Simulation summary

- BiSb3SeTe5 (Cm): PET-OMat-S+D3(BJ) (machine-learned potential) volume 31.3 Å³/atom
- beta-AlGaO3: PET-OMAD-S (machine-learned potential) volume 10.1 Å³/atom
- ScYAlN3 (P3m1): DFT (PBEsol) volume 11.2 Å³/atom
- In5GaAs6 (Cm): DFT (PBE) volume 28.6 Å³/atom
- InAlN2 (#156): MACE-MPA-0 (machine-learned potential) volume 13.2 Å³/atom
- AuCuSn2 (Imm2): MACE-MPA-0 (machine-learned potential) volume 21.7 Å³/atom
- Zr3CN2 (P-3m1): DFT (PBE) volume 12.5 Å³/atom
- Pt4Na2Se3S3 (#8): MACE-MPA-0 (machine-learned potential) volume 22.1 Å³/atom
- ZnMg3O4 (#221): PW91 volume 9.7 Å³/atom
- RbCs5O6 (#44): DFT (PBEsol) volume 24.8 Å³/atom
- W2NbTaSi8 (#35): DFT (PBEsol) volume 13.9 Å³/atom
- NbNO (#109): DFT (PBEsol) volume 13.2 Å³/atom; vs lab value: NbNO (P21/c): volume 10.65 Å³/atom (diffraction)
- SnGeO4 (Pmmm): SevenNet-0 (machine-learned potential) volume 11.2 Å³/atom
- 211 MAX phase AlZr2C: PET-OMat-S (machine-learned potential) volume 17.4 Å³/atom
- Ti2CoMgO6 (#146): PET-OMat-S (machine-learned potential) volume 10.6 Å³/atom
- SiGeO4 (#216): MACE-MPA-0 (machine-learned potential) volume 19.2 Å³/atom